Compound  Space group  System  experiment  Functional  Remark  Result
ZrGe₂Si₃N₈  Pm  neutral N monovacancy (V_N) (site 8 of 8), 42-atom supercell  -  hybrid DFT (HSE06)  doubtful: a missing or small moment may come from starting with too little spin, or none  theoretical widest DOS gap near the Fermi level EF 1.948 eV; theoretical energy gap between occupied and unoccupied states 0.000 eV; net magnetic moment of the simulation cell (spin only) 0.000 μ_B; maximum local spin moment 0.000 μ_B
SnSiO₄  C222₁  neutral Si monovacancy (V_Si), 24-atom supercell  -  PBE0@PBE  -  theoretical widest DOS gap near the Fermi level EF 3.680 eV; theoretical energy gap between occupied and unoccupied states 3.680 eV; net magnetic moment of the simulation cell (spin only) 4 μ_B; maximum local spin moment 0.640 μ_B
sodium lanthanum tungstate  C2  neutral W monovacancy (V_W) (site 1 of 2), 24-atom supercell  undoped NaLaW2O8 (I41/a): optical gap 4.07 eV (powder, UV absorption spectroscopy)  vdW-DF-cx  -  theoretical widest DOS gap near the Fermi level EF 1.544 eV; theoretical energy gap between occupied and unoccupied states 0.064 eV
matlockite (PbFCl)  P4/nmm  neutral F vacancy, 24-atom cell  undoped PbFCl (P4/nmm): optical gap 4.59 eV (single crystal, transmission edge)  HSE06@PBE  -  theoretical widest DOS gap near the Fermi level EF 3.108 eV; net magnetic moment of the simulation cell (spin only) 1 μ_B; maximum local spin moment 0.070 μ_B